First-principles data

With r2SCAN+rVV10, we obtain for the zirconium tantalum oxide ZrTa2O7 (space group P1, No. 1) a computed least direct gap of 3.78 eV.
Calculations on Cr2Se2IBr (space group Pmm2, No. 25) with hybrid DFT (HSE06) yield a computed least direct gap of 1.05 eV.
Calculations on Si3O4N2H2 (space group Cc, No. 9) with r2SCAN+rVV10 yield a computed least direct gap of 5.17 eV.
Calculations on TiSi2N4 (space group Pnma) with r2SCAN+rVV10 yield a computed least direct gap of 2.50 eV.
With DFT (r2SCAN), we obtain for the calcium aluminum hafnium oxide CaAl2HfO6 (space group Pmn2_1, No. 31) a computed least direct gap of 5.93 eV.
Calculations on NiAs-type MnO (space group P63/mmc) with hybrid DFT (HSE06) yield a computed least direct gap of 3.76 eV.
Calculations on Al2KSb2O6F (space group R32, No. 155) with DFT (r2SCAN) yield a computed least direct gap of 3.99 eV.
Calculations on Cd4AsPBr2 (space group I-42m, No. 121) with hybrid DFT (HSE06) yield a computed least direct gap of 1.69 eV and a computed band gap with spin-orbit coupling of 1.57 eV.
Calculations on wolframite-type ScNbO4 (space group P2/c) with hybrid DFT (HSE06) yield a computed least direct gap of 5.17 eV. As measured, ScNbO4 (P2/c) has a band gap of 4.8 eV (monoclinic wolframite-type, powder, UV-vis diffuse reflectance).
Calculations on 6H-TcBaO3 with hybrid DFT (HSE06) yield a computed least direct gap of 2.99 eV.
Calculations on CuMgGeVO6 (space group P-1) with r2SCAN+U yield a computed least direct gap of 0.75 eV.
Calculations on the tin vanadium oxide SnV3O8 (space group P1, No. 1) with r2SCAN+U yield a computed least direct gap of 1.02 eV.
Calculations on K8MnGa4Al3O20H4 (space group P1, No. 1) with hybrid DFT (HSE06) yield a computed least direct gap of 1.91 eV and a computed band gap with spin-orbit coupling of 1.91 eV.
Calculations on the magnesium beryllium hydride MgBe2H6 (space group P2_1, No. 4) with r2SCANh yield a computed least direct gap of 6.16 eV, a density of 1.04 g/cm³ and an energy above competing phases of 9 meV/atom.
Calculations on the manganese gallium oxide MnGaO3 (space group Pnma, No. 62) with hybrid DFT (HSE06) yield a computed least direct gap of 2.82 eV.
With DFT (r2SCAN), we obtain for the yttrium magnesium oxide Y2MgO4 (space group P2_1/m, No. 11) a computed least direct gap of 3.95 eV.
With r2SCANh, we obtain for CsGaTe2 (space group C2/c) a computed least direct gap of 2.53 eV and a density of 4.53 g/cm³.
With hybrid DFT (HSE06), we obtain for tetrafluorosilane (space group I-43m, No. 217) a computed least direct gap of 10.96 eV.
With hybrid DFT (HSE06), we obtain for the cesium neodymium mercury telluride CsNdHgTe3 (space group Cmcm, No. 63) (remark: 4f levels left out) a computed least direct gap of 1.70 eV and a computed band gap with spin-orbit coupling of 1.48 eV.
Calculations on MoCuTlSe2S2 (space group C2, No. 5) with hybrid DFT (HSE06) yield a computed least direct gap of 1.95 eV.
Calculations on the barium zinc sulfide BaZn2S3 (space group Pmn2_1, No. 31) with DFT (r2SCAN) yield a computed least direct gap of 2.56 eV.
Calculations on FeCsSiO4 (space group F-43m, No. 216) with hybrid DFT (HSE06) yield a computed least direct gap of 4.57 eV.
With DFT (r2SCAN), we obtain for Ag2Th2N2TeSe (space group P4mm) a computed least direct gap of 1.26 eV.
With hybrid DFT (HSE06), we obtain for Sn3Pb5TiRb2Cs10S4 (space group P1, No. 1) a computed least direct gap of 1.28 eV.
With DFT (r2SCAN), we obtain for Zn2Ag2SiO5 (space group Ibam, No. 72) a computed least direct gap of 0.80 eV.
With hybrid DFT (HSE06), we obtain for MgAl2Sb2Se4 (space group P-3m1) a computed least direct gap of 0.94 eV.
Calculations on the sodium tin phosphide Na5SnP3 (space group P2_1/c, No. 14) with hybrid DFT (HSE06) yield a computed least direct gap of 1.75 eV, a density of 2.65 g/cm³ and an energy above competing phases of -16 meV/atom.
Calculations on K2La4Al3Ta2WO18 (space group P-3) with hybrid DFT (HSE06) yield a computed least direct gap of 1.76 eV, a density of 7.20 g/cm³ and an energy above competing phases of 74 meV/atom.
With hybrid DFT (HSE06), we obtain for GdLuY2RuBr5 (space group P42/nnm) a computed least direct gap of 0.69 eV.
Calculations on the calcium rhodium oxide CaRh2O4 (space group Pnma, No. 62) with DFT (r2SCAN) yield a computed least direct gap of 1.49 eV.
Calculations on sphalerite zinc telluride with HSE06+D3 yield a computed least direct gap of 2.43 eV, a density of 5.81 g/cm³ and an energy above competing phases of -322 meV/atom. In experiments on it, the band gap is 2.39 eV (2 K) and the density is 5.72 g/cm³ (zincblende, 300 K).
Calculations on Zr5Sc2O10Se2S (space group R3m, No. 160) with hybrid DFT (HSE06) yield a computed least direct gap of 2.18 eV and a computed band gap with spin-orbit coupling of 1.70 eV.